orthorhombic CsPbBr₃
functional: HSEsol
calculated electronic band gap: 3.6 eV

W₃Ag (space group R-3m, rhombohedral)
functional: EAM (force field)
Voigt–Reuss–Hill shear modulus: 111.8 GPa
E_VRH: 293.4 GPa
elastic stiffness c11: 421.7 GPa
elastic stiffness c12: 185.3 GPa
elastic stiffness c13: 172.3 GPa
elastic stiffness c33: 435.6 GPa

Zr₂SiN₄ (space group Pm, monoclinic)
functional: DFT (PBEsol)
remark: doubtful
conduction-band effective mass: 0.75 m_0

MnCoPd₃Ni₃ (space group P-4m2, tetragonal), +1.5% (100) biaxial strain
functional: DFT (PBEsol)
net magnetic moment μ: 1.1 μ_B/atom

RbSnBr₃ (space group Pm-3m, cubic)
functional: DFT (PBE)
Voigt–Reuss–Hill shear modulus: 8.08 GPa
E_VRH: 21.30 GPa
elastic stiffness c11: 44.59 GPa
elastic stiffness c12: 7.05 GPa
elastic stiffness c44: 4.22 GPa

HgZnAl₆ (space group P4/mmm, tetragonal), +2.4% (110) biaxial strain
functional: DFT (r2SCAN)
strain perpendicular to the (110) plane: -2.681 %

ZrVPt2Si2 (space group Pmn21), spins alternating (001) planes
functional: DFT (PBE)
mass per unit volume: 10.51 g/cm^3
average nearest-neighbor distance ⟨dNN⟩: 2.507 Å

ScSbSeTe2, sheet
functional: DFT (LDA)
remark: doubtful
ionization potential: 5.1 eV

hexagonal YAlO₃ (space group P6₃/mmc, hexagonal), under uniaxial strain of -0.8% in the [1-100] direction
functional: DFT (r2SCAN)
cell volume per atom: 12 A^3/atom
expt.: unstrained YAlO3 (P63/mmc): volume = 12.34 Å³/atom (diffraction)

B1 LiCl, +3% (110) biaxial strain
functional: DFT (r2SCAN)
frequency of the lowest Γ-point optical mode (negative values denote imaginary frequencies): 123.1 cm⁻¹
mean high-frequency relative permittivity: 2.772
long-wavelength refractive index n∞ averaged over polarisation directions: 1.665
expt.: unstrained LiCl (Fm-3m): electronic permittivity = 2.75 (optical), refractive index = 1.662 (at 589 nm, 298 K)

PbSi₇C₄Ge₄ (space group P3m1, trigonal)
functional: rev-vdW-DF2
density of states within about 0.4 eV of the Fermi energy: 0.256 states/eV per atom

Sc2AgSn (space group F-43m)
functional: MACE-MPA-0 (machine-learned potential)
cell volume per atom: 22 A^3/atom

HfTaSi₂ (space group Pmmm, orthorhombic)
functional: DFT (PBE)
remark: doubtful: it includes the strain energy of another functional's geometry
formation enthalpy: -0.3 eV/atom

In2PSb (space group R3m), +0.8% biaxial strain in the (11-20) plane
functional: PET-OMAD-S (machine-learned potential)
cell volume per atom: 30 A^3/atom

cubic InAs (space group F-43m, cubic), [001], [110] shear strain component = +5.4%
functional: DFT (LDA)
total energy per atom referenced to zero strain: 9.150 meV atom⁻¹
shear stress: 2.010 GPa

CdZnS₂ (space group R3m, rhombohedral)
functional: PBE+D4
cell volume per atom: 22 A^3/atom

MgScS₂I (space group I-4m2, tetragonal)
functional: DFT (r2SCAN)
a-axis lattice constant: 4.268 Å
lattice parameter c: 14.75 Å
mass per unit volume: 3.217 g/cm^3
average nearest-neighbor distance ⟨dNN⟩: 2.563 Å
min. S–1NN distance: 2.441 Å
longest S–X distance (X = first-shell neighbor): 2.471 Å

GeHf₃O₈ (space group P3, trigonal)
functional: RPBE
cell volume per atom: 28 A^3/atom

Pb₆SnS₇ (space group R-3, rhombohedral)
functional: DFT (PBEsol)
formation enthalpy: -0.5 eV/atom

WTe₂ (space group R3m, rhombohedral)
functional: PBE0@PBE
calculated direct gap Eg,dir: 2.301 eV

BaSrF₄ (space group Imma, orthorhombic)
functional: SevenNet-0+D3(BJ) (machine-learned potential)
bulk modulus B: 60 GPa

CuCl2 (space group P-3m1)
functional: PBE+D3(BJ)
cell volume per atom: 20 A^3/atom
expt.: CuCl2 (C2/m): volume = 21.92 Å³/atom (diffraction)

ZrSiO₄ (space group C2, monoclinic)
functional: DFT (PBE)
average of the 4 shortest interatomic distances from the Zr site: 1.958 Å

Cd₅SeTe₄ (space group R3m, rhombohedral), -3.6% (0001) biaxial strain
functional: DFT (PBEsol)
total energy per atom referenced to zero strain: 21.31 meV atom⁻¹
mean in-plane normal stress in the tension-positive convention: -2.817 GPa